DFT results

A neutral Li interstitial in Al6N5P (space group P3m1) (36-atom cell) was studied in r2SCAN+rVV10, where its DOS within ~0.4 eV of EF equals 0.129 states/eV per atom.
Within PW91, hexagonal Mo₃TiN₄ (space group P-6m2) is found to have a DOS within ~0.4 eV of EF of 0.450 states/eV per atom.
A neutral aluminum antisite on the silver site (site 3 of 4) in monoclinic AlAg (space group Pm) (supercell of 32 atoms) was studied in DFT (PBEsol), where its DOS within ~0.4 eV of EF equals 0.321 states/eV per atom.
A neutral Li vacancy (next to 8 Li) in Li3Au (space group Fm-3m) (32-atom cell) was studied in PBE+D3, where its DOS within ~0.4 eV of EF equals 0.322 states/eV per atom.
Within DFT (r2SCAN), a neutral Ge vacancy in BaAlGe (space group P-6m2) (24-atom cell) is found to have a DOS within ~0.4 eV of EF of 0.563 states/eV per atom.
Within DFT (r2SCAN), monoclinic Pt₃TiSi₄ (space group Pm) is found to have a DOS within ~0.4 eV of EF of 0.443 states/eV per atom.
trigonal Cu₈Ag₄NiCo₃ (space group P3m1) was studied in DFT (r2SCAN), where its DOS within ~0.4 eV of EF equals 0.470 states/eV per atom, its spin polarization near EF equals -41.22 %, its maximum local spin moment equals 2.110 Bohr magnetons and its ΔH_mix relative to CoAgCu₂ (P3m1) and NiAgCu₂ (P3m1) equals 0.086 meV atom⁻¹.
A neutral lithium interstitial defect in rock-salt scandium nitride (space group Fm-3m) (supercell of 32 atoms) was studied in DFT (r2SCAN), where its DOS within ~0.4 eV of EF equals 0.081 states/eV per atom.
Experimentally, CoFe0.5Al0.5 (Pm-3m) has an ordered moment of 2.68 μB (film, 10 nm, for Fe, 300 K, XMCD sum rules). tetragonal Co₂FeAl (space group P4/mmm) was studied in DFT (PBE), where its DOS within ~0.4 eV of EF equals 0.481 states/eV per atom, its spin polarization near EF equals -1.87 % and its maximum local spin moment equals 2.768 Bohr magnetons.
Within DFT (PBEsol), Ti substituting for Sc in hcp Sc (space group P63/mmc) (1 in 36) is found to have a DOS within ~0.4 eV of EF of 1.678 states/eV per atom.
The neutral carbon vacancy (next to 2 Si) in monoclinic SnSi₄C₂Ge₃ (space group Cm) (supercell of 30 atoms) was studied in DFT (PBEsol), where its DOS within ~0.4 eV of EF equals 0.175 states/eV per atom.
A germanium-on-carbon substitution (next to 6 Ti) in trigonal Al₂NbTi₃C₂ (space group P3m1) (x_Ge = 12.5%) was studied in DFT (PBEsol), where its DOS within ~0.4 eV of EF equals 0.427 states/eV per atom.
The neutral silicon vacancy (next to 1 C) in trigonal CSi₃ (space group P3m1) (supercell of 36 atoms) was studied in DFT (PBEsol), where its DOS within ~0.4 eV of EF equals 0.182 states/eV per atom.
Within MS2, trigonal WNbS₂Se₂ (space group P3m1) is found to have a DOS within ~0.4 eV of EF of 0.376 states/eV per atom.
A phosphorus-on-carbon substitution in rhombohedral ZrHfCN (space group R3m) (on 1 of 7 sublattice sites) was studied in DFT (PBE), where its DOS within ~0.4 eV of EF equals 0.246 states/eV per atom.
Within DFT (PBE), the neutral palladium vacancy in hexagonal PdLi (space group P-6m2) (supercell of 36 atoms) is found to have a DOS within ~0.4 eV of EF of 0.323 states/eV per atom.
cubic PdCdLi₂ (space group Fm-3m) was studied in revPBE, where its DOS within ~0.4 eV of EF equals 0.317 states/eV per atom.
Within DFT (r2SCAN), a neutral Br-on-Pt antisite in PtPBr (space group P3m1) (27-atom cell) (remark: doubtful: the average over energy may be far from the value at the Fermi level itself, and can even change the other way) is found to have a DOS within ~0.4 eV of EF of 0.136 states/eV per atom.
Within SCAN, an indium-on-tin substitution (site 1 of 5) in orthorhombic SnGe (space group Imm2) (x_In = 20%) (remark: doubtful) is found to have a DOS within ~0.4 eV of EF of 0.199 states/eV per atom.
L12 Cu₃Au was studied in WC, where its DOS within ~0.4 eV of EF equals 0.280 states/eV per atom.
A boron-on-carbon substitution in rhombohedral HfTiCN (space group R-3m) (x_B = 12.5%) was studied in DFT (PBEsol), where its DOS within ~0.4 eV of EF equals 0.315 states/eV per atom.
A titanium-on-scandium substitution in tetragonal Sc₂BC₂ (space group I4/mmm) (on 1 of 10 sublattice sites) was studied in AM05, where its DOS within ~0.4 eV of EF equals 0.352 states/eV per atom.
Within DFT (LDA), a lead-on-aluminum substitution in cubic AlCo₄Ti (space group F-43m) (on 1 of 4 sublattice sites) is found to have a DOS within ~0.4 eV of EF of 1.351 states/eV per atom and a maximum local spin moment of 0.000 Bohr magnetons.
Within DFT (PBE), a freestanding sheet of NbWS₄ is found to have a DOS within ~0.4 eV of EF of 0.433 states/eV per atom.